* yttrium oxide fluoride in C2/c, no. 15, start: r²SCAN: GW (G₀W₀@r2SCAN) calculated bandgap energy 7.5 eV [measured: YOF (R-3m): band gap = 7.2 eV (powder)]
* Co4Rh2O9 in P-3c1, no. 165: DFT-HSE06 calculated bandgap energy 2.7 eV
* CdGa2SnP4 in Pc: HSE06+D3 calculated bandgap energy 1.7 eV
* CdAlSbTe in R3m: DFT-HSE06 calculated bandgap energy 1.7 eV
* MoAs2Te2 in R3m: DFT-HSE06 calculated bandgap energy 1.0 eV
* AgCuSiTe3 in Cc, no. 9: DFT-HSE06 calculated bandgap energy 1.0 eV
* CsBaSb in P4/nmm, no. 129: DFT-HSE06 calculated bandgap energy 1.6 eV
* Sc6TeO12 in R-3: DFT-HSE06 calculated bandgap energy 5.5 eV
* Pt2SiS2 in Pbcn: G0W0 with spin-orbit coupling calculated bandgap energy 0.5 eV
* La2YGa2Al3O12 in I41/acd, no. 142: DFT-HSE06 calculated bandgap energy 5.5 eV
* La3Au3As4 in I-43d, no. 220: DFT-HSE06 calculated bandgap energy 1.2 eV
* ThVN3 in R3c, no. 161: DFT-HSE06 calculated bandgap energy 2.0 eV